Simulation summary

With HSE06 hybrid DFT, we obtain for HgGa₂SiP₄ [I-4, #82] a calculated band-gap energy of 1.8 eV.
With r2SCANh, we obtain for Na₅Mn₂AlF₁₂ [P-1, #2] a calculated band-gap energy of 3.6 eV.
With r2SCAN+rVV10, we obtain for YB [P6/mmm, #191] a calculated band-gap energy of 0.0 eV.
Calculations on Li7I6Br [R3] with HSE06 hybrid DFT yield a calculated band-gap energy of 5.4 eV.
Calculations on Cd3Zn17O20 [Pmm2] with HSE06 hybrid DFT yield a calculated band-gap energy of 1.9 eV.
Calculations on BiSb₃Te₆ [C2/m, #12] with HSE06 hybrid DFT yield a calculated band-gap energy of 0.6 eV. Experiment gives BiSb3Te6 (alloy, R-3m) a band gap of 0.17 eV (FTIR absorption edge).
With HSE06 hybrid DFT, we obtain for AlGeSe₃ [R-3, #148] a calculated band-gap energy of 2.1 eV.
With HSE06 hybrid DFT, we obtain for Mn₃TaO₈ [C2/m, #12] a calculated band-gap energy of 1.0 eV.
Calculations on LiMgTiNbO₆ [R3, #146] with r2SCANh yield a calculated band-gap energy of 5.2 eV.
Calculations on Hf₂TaCo₂₀B₆ [Fm-3m, #225] with r2SCAN meta-GGA yield a calculated band-gap energy of 0.0 eV.
Calculations on (NH₄)₆Zn₆RhF₂₁ [R-3, #148] with DD-r2SCANH with spin-orbit coupling yield a calculated band-gap energy of 7.6 eV.
With HSEsol, we obtain for rock-salt AgF [Fm-3m] a calculated band-gap energy of 1.1 eV. As measured, AgF (Fm-3m) has a band gap of 2.8 eV.